First-principles data

Within hybrid DFT (HSE06), F6Fr2NaTl [Fm-3m, #225] is found to have a volume of 19.4 Å³ per atom. A15 Fe [Pm-3n] (+1.2% biaxial strain in the (001) plane) was studied in DFT (PBEsol), where its volume equals 11.1 Å³ per atom. In experiments on unstrained Fe (Im-3m), the volume is 11.78 Å³/atom (298 K, diffraction). Hf2PdSi2 [Immm] (at 1.5 GPa) was studied in PET-OMat-S (machine-learned potential), where its volume equals 16.6 Å³ per atom. Within HSE12, AlNi2Sr [R-3m, #166] is found to have a volume of 19.5 Å³ per atom. BiIO2Pb [I4mm, #107] was studied in DFT (r2SCAN), where its volume equals 22.7 Å³ per atom. Within HSE06+D3(BJ), AsBiSe3 [R3m, #160] (1 GPa) is found to have a volume of 23.8 Å³ per atom. Au6MgAl [Fm-3m] was studied in EAM (force field), where its volume equals 17.3 Å³ per atom. In2Ga2Sb3As [P3m1] (+3% biaxial strain in the (0001) plane) was studied in DFT (LDA), where its volume equals 30.7 Å³ per atom. Within HSE12+SOC, AsCuMgPY [Cm, #8] is found to have a volume of 19.9 Å³ per atom. Within SevenNet-l3i5+D3(BJ) (machine-learned potential), InO2SY [P4mm, #99] is found to have a volume of 17.7 Å³ per atom. Within CHGNet 0.3.0 (machine-learned potential), cubic perovskite Br3CaCs (uniaxial strain ∥ [001]: +0.5%) is found to have a volume of 38.7 Å³ per atom. Mg2ZrRh4Ge [P4/mmm] was studied in OFR2, where its volume equals 14.8 Å³ per atom.